Within HSE06@PBE, Ge4SSe2Te in No. 6 (+1% biaxial strain parallel to (001)) is found to have a theoretical E_g^dir of 1.175 eV.
Within PBE0@PBE, hexagonal RbMgF3 in P63/mmc (+2.4% biaxial strain in the (0001) plane, other dimensions held) is found to have a theoretical E_g^dir of 9.686 eV.
KBiTi2O6 in P4/mmm was studied in GW (G0W0@PBE), where its theoretical E_g^dir equals 3.288 eV. In the lab, K0.5Bi0.5TiO3 (alloy, P4mm) shows an optical gap of 3.01 eV (ceramic, direct, (αhν)^2 plot, UV-visible Tauc plot).
InGa3Al2N6 in No. 8 was studied in HSE06@PBE, where its theoretical E_g^dir equals 2.999 eV.
BaCaTi2O6 in No. 123 was studied in HSE06+D3(BJ), where its theoretical E_g^dir equals 3.580 eV.
ordered Ga0.5In0.5N in No. 166 was studied in TPSS, where its theoretical E_g^dir equals 0.727 eV. In the lab, Ga0.5In0.5N (alloy, wurtzite, P63mc) shows a band gap of 1.75 eV (film, 295 K, optical absorption).
ordered Ga0.5Al0.5N in No. 156 (uniaxial strain ε = +1% along [1-100]) was studied in AM05, where its theoretical E_g^dir equals 2.603 eV.
Within DFT-PBEsol, ordered Cd0.75Zn0.25S in No. 215 (using the Cd3ZnSe4 cell parameters) is found to have a theoretical E_g^dir of 0.842 eV.